DFT results

In experiments on NiSb (P63/mmc), the volume is 17.28 Å³/atom (diffraction). PBEsol gives breithauptite (NiSb) a volume of 17.1 Å³/atom. PBEsol gives cubic ZrN (+2% biaxial strain in the (001) plane) a density of states within about 0.2 eV of the Fermi level of 0.337 states/eV per atom, a mean Fermi velocity of 9.937 10⁵ m/s, an energy relative to the unstrained cell of 17.98 meV/atom and a mean in-plane stress, positive in tension of 11.59 GPa.